First-principles data

Calculations on tetragonal AlAg$_{2}$Ca$_{3}$ [P4/mmm] with HISS yield a V/N of 26.4 Å³/atom.
Experiment gives Pd2Ta (Immm) a volume of 15.36 Å³/atom (diffraction). With DFT (PBEsol), we obtain for orthorhombic Pd$_{2}$Ta [Immm] a V/N of 15.3 Å³/atom.
Experimentally, unstrained CdAu3 (P4/mmm) has a volume of 17.46 Å³/atom (diffraction). Calculations on tetragonal CdAu$_{3}$ [I4/mmm] ([110] axis strained uniaxially by +2%) with BEEF-vdW yield a V/N of 19.3 Å³/atom.
Calculations on trigonal LuYN$_{2}$ [P$\bar{3}$m1] (ε$_{biax}$ = +1.2% in the (0001) plane) with DFT (PBEsol) yield a V/N of 13.9 Å³/atom.